First-principles data

Q: What does MS2 give for ordered Sn0.5Ge0.25Si0.25O2 (#10) (+3% (001) biaxial strain)?
A: The calculated band gap is 1.54 eV.

Task: estimate the DFT-LDA result for ordered Sn0.5Ge0.5S0.25Te0.75 (#8) (+2% (010) biaxial strain).
Answer: calculated smallest direct gap 0.547 eV

Q: What does PW91 give for MnSnTa2O8 (#12)?
A: The largest spin moment on one atom is 4.257 μB.

Q: What does GGA-PBE give for WVSeTe3 (#156)?
A: The net magnetic moment is 0.14 μB/atom.

Q: What does GGA-PBEsol give for argutite (germanium oxide) (at 5 gigapascals) (remark: without LO-TO splitting)?
A: The highest zone-center phonon frequency is 844 cm-1.
As measured, GeO2 (rutile-type, P42/mnm) at ambient pressure has a highest zone-centre phonon of 873 cm⁻¹ (300 K, micro-Raman spectroscopy).

Q: What does r2SCAN+rVV10 give for Ge2ZrNbO6 (#25)?
A: The density of states within about 0.2 eV of the Fermi level is 0.220 states/eV per atom.

Q: What does PBE+D3(BJ) give for Hf2SnTe6 (#164)?
A: The density of states within about 0.2 eV of the Fermi level is 0.334 states/eV per atom.

Q: What does EAM (force field) give for CoAg3 (#25)?
A: The lowest optical phonon at the zone centre (negative if imaginary) is 80.23 cm⁻¹.

Task: estimate the GGA-PBEsol result for ordered Ge1.5Si1.5N4 (#174).
Answer: volume 11.4 Å³/atom

Q: What does SevenNet-0 (machine-learned potential) give for ordered Hf0.25Zr0.75O2 (#166)?
A: The lowest optical phonon at the zone centre (negative if imaginary) is 77.53 cm⁻¹.

Task: estimate the r²SCAN result for MgZnO2 (R3m) (-1.2% biaxial strain in the (0001) plane).
Answer: lattice constant a 3.189 Å, lattice constant c 15.85 Å, density 4.344 g/cm³, mean distance to the nearest neighbour 1.958 Å, shortest distance from Zn to its first shell of neighbours 1.964 Å and longest distance from Zn to its first shell of neighbours 1.973 Å

Q: What does GGA-PBEsol give for NiAs-type SnCu?
A: The lowest optical phonon at the zone centre (negative if imaginary) is 115.2 cm⁻¹.